Computed values

Calculations on Sc2Y2AlN5 (space group R3m) with r2SCAN+rVV10 (remark: doubtful: it includes the strain energy of another functional's geometry) yield a formation energy of -1.92 eV atom⁻¹.
With PBE, we obtain for the yttrium tantalum oxide YTaO$_4$ (space group Pmn2$_1$, No. 31) a formation energy of -3.17 eV atom⁻¹. When YTaO4 (M' monoclinic, P2/c) is measured, the formation enthalpy is -2067 kJ/mol (powder, 298 K, oxide melt solution calorimetry with literature oxide enthalpies).